Calculated properties

crystal, symmetry, system, theory, remark, result, experiment
AlGe2InSr, "P3m1, trigonal", "(11-20) face, d_slab = 8.7 Å", DFT-PBEsol, -, surface energy per unit area 0.70 J/m2, -
Sb2ScY, -, "(001)-cut slab, ≈8-Å-thick layer, film plane {110} in the underlying cubic frame", WC+SOC, -, electronic density of states near the Fermi level (within about 0.2 eV) 0.269 states/eV per atom, -
AsCo2Cu2Lu2P3, "C2, monoclinic", -, SOGGA, doubtful: it includes the strain energy of another functional's geometry, formation energy from the elements -0.79 eV/atom, -
MgCd5S2Se4, Cm, -, PET-OMAD-S (machine-learned potential), -, formation energy from the elements -0.71 eV/atom, -
Zr2Ti2CrN5, I4/mmm, "(110) surface, 6.6 Å film", hybrid DFT (HSE06), doubtful: it includes the strain energy of another functional's geometry, surface energy per unit area 1.15 J/m2, -
Ta3W3Mo2, Amm2, "neutral Mo vacancy (next to 2 Mo, 4 Ta and 2 W), 32-atom cell", DFT (r2SCAN), -, average outward breathing displacement of the defect's nearest neighbours -0.044 Å; largest atomic shift in the host crystal 0.072 Å, -
AgInSeTe, "Cc, monoclinic", "(010) face, d_slab = 13.3 Å", DFT (r2SCAN), -, surface energy per unit area 0.29 J/m2, -
CdHg6Te7, "Cm, monoclinic", "neutral vacant Te site (site 7 of 7), 42-atom supercell, referenced to the pure elements", MS0, doubtful: it includes the strain energy of another functional's geometry, energy of formation 1.67 eV, -
AgTlSn2Cl6, P1, "neutral Sn vacancy (6-fold site), 30-atom cell, from the pure elements", DFT (r2SCAN), doubtful: it includes the strain energy of another functional's geometry, energy of formation 1.29 eV, -
Sc3Co2Pd, P4/mmm, "neutral Sc-on-Co antisite, 24-atom cell, from the pure elements", r²SCAN+rVV10, -, energy of formation 2.14 eV, -
Al2P3Sc, "P-6m2, hexagonal", "neutral vacant Al site, simulation box of 24 atoms", DFT (r2SCAN), -, electronic density of states near the Fermi level (within about 0.4 eV) 0.450 states/eV per atom, -
body-centered cubic gold, -, "substitutional Sb, 1 of 32 replaced", hybrid DFT (HSE06), -, electronic density of states near the Fermi level (within about 0.4 eV) 0.255 states/eV per atom, -
AlCe2Ru2, "Cmce, orthorhombic", "(110) face, d_slab = 10.1 Å", r²SCAN+SOC, "doubtful: the cells may differ in a second way, such as a distortion that only some of them made, so their differences needn't come from the stated change", electronic density of states near the Fermi level (within about 0.2 eV) 1.322 states/eV per atom, -
Ta5WCN5, Pm, "neutral N vacancy (site 1 of 5), 24-atom cell, from the pure elements", DFT-PBEsol, -, energy of formation 3.22 eV, -
Ba2CrNbO6, "Fm-3m, cubic", "substitutional Sc on the Cr site, 1 of 4 replaced", PBEsol+DMFT, not the ground state, maximum dynamically screened moment of a d shell in the paramagnetic state 2.913 μ_B; highest instantaneous on-site magnetic moment of the d electrons 3.066 μ_B, -
MoP (molybdenum phosphide), "Pnma, orthorhombic", -, HSEsol, -, V/N 13.9 Å^3/atom, MoP (P-6m2): volume = 14.35 Å³/atom (diffraction)
K2CuIrH6, P-3m1, "neutral Ir vacancy, 60-atom cell", DFT (LDA), "doubtful: the moment doesn't fit the electron count, so bands are partly filled on this k-mesh", total magnetic moment per cell 0.892 μ_B; maximum local spin moment 0.121 μ_B, -
CaMg2S3, "Immm, orthorhombic", "(010) face, d_slab = 13.5 Å", hybrid DFT (HSE06), -, electron affinity χ 1.65 eV, -
AgAuSc, "P4/nmm, tetragonal", -, optB88-vdW, doubtful: it includes the strain energy of another functional's geometry, formation energy from the elements -0.63 eV/atom, -
CrKNa2O4, "I-42m, tetragonal", "(100) face, d_slab = 11.5 Å", r²SCAN+rVV10, -, computed E_g 0.16 eV, -
PdPt5, "P4/mmm, tetragonal", "neutral vacant Pt site (site 3 of 3), Pt-rich limit, 24-atom supercell", GAM, doubtful: it includes the strain energy of another functional's geometry, energy of formation 0.96 eV, -
NiCN2 (nickel carbodiimide), "Cmcm, orthorhombic", "neutral C-on-N antisite defect, simulation box of 32 atoms", DFT-PBEsol, "doubtful: the moment doesn't fit the electron count, so bands are partly filled on this k-mesh", total magnetic moment per cell 0.593 μ_B; maximum local spin moment 1.047 μ_B, -
SrSi2-type barium disilicide, -, "substitutional Br on the Si site, 1 of 16 replaced", hybrid DFT (HSE06), -, computed largest gap near E_F 0.204 eV; computed energy gap between occupied and unoccupied states 0.000 eV, undoped BaSi2 (phase not stated): band gap = 1.3 eV (approximate value)
FrK3Cl4, Cmmm, -, DFT (r2SCAN), -, computed largest gap near E_F 5.281 eV; computed energy gap between occupied and unoccupied states 5.281 eV, -